RuTiBa2O6 in Fm-3m, No. 225, started as Fm-3m
functional: HSE06
calculated bandgap energy: 0.0 eV

rhombohedral AlLaO3, +1.6% biaxial strain in the (0001) plane
functional: HSE06+D3(BJ)
calculated bandgap energy: 5.6 eV
expt.: unstrained AlLaO3 (perovskite, R-3c): band gap = 5.6 eV

TiAl2PbO6 in I-42m, No. 121
functional: PBEsol
calculated bandgap energy: 0.9 eV

perovskite KZnF3 in Pm-3m, -2% uniaxial strain along [001]
functional: rSCAN
calculated bandgap energy: 4.8 eV

SnO2 in P3221, No. 154
functional: PBEsol
calculated bandgap energy: 1.7 eV
expt.: SnO2 (tetragonal): band gap = 3.6 eV (bulk value)

ScNbO4 in Cmmm, on the lattice of YNbO4
functional: mBJ
calculated bandgap energy: 2.8 eV
expt.: ScNbO4 (P2/c): optical gap = 4.8 eV (from a fit with excitons, not a Tauc plot, at room temperature, by diffuse reflectance, on a powder)

Sb3O7F in Cmmm, No. 65, +1% biaxial strain in the (010) plane
functional: PBE
calculated bandgap energy: 0.0 eV

glaserite-type NaK3Se2O8, +3% uniaxial strain along [1-100], other dimensions held
functional: r²SCAN
calculated bandgap energy: 4.6 eV

ZnHgMgS3 in P3m1, No. 156
functional: HSE03
calculated bandgap energy: 0.7 eV

PdAl in Pm-3m, on the lattice of NiAl
functional: PBE
calculated bandgap energy: 0.0 eV

tetragonal ZrO2
functional: WC
calculated bandgap energy: 3.9 eV
expt.: band gap = 5.8 eV (tetragonal)

GeSiAs2O in Cc, No. 9, -1.2% biaxial strain in the (100) plane
functional: HSE06@PBE
remark: doubtful: the step to a band edge, which was taken from another method's bands, may not hold here
calculated bandgap energy: 1.2 eV

SnCu2Ag in R3m, No. 160
functional: r²SCAN+D3(BJ)
calculated bandgap energy: 0.0 eV

YScAl2N4 in P2/m
functional: PBEsol
calculated bandgap energy: 0.5 eV

CdMgSSe in R3m, No. 160, -1.2% uniaxial strain along [0001]
functional: HSE06@PBE
calculated bandgap energy: 2.6 eV

vacancy-ordered double perovskite Cs2TeCl6 in Fm-3m, No. 225, -2% biaxial strain in the (001) plane
functional: r²SCAN
calculated bandgap energy: 2.8 eV
expt.: unstrained Cs2TeCl6 (Fm-3m): optical gap = 3.15 eV (powder, 300 K, UV-vis absorption)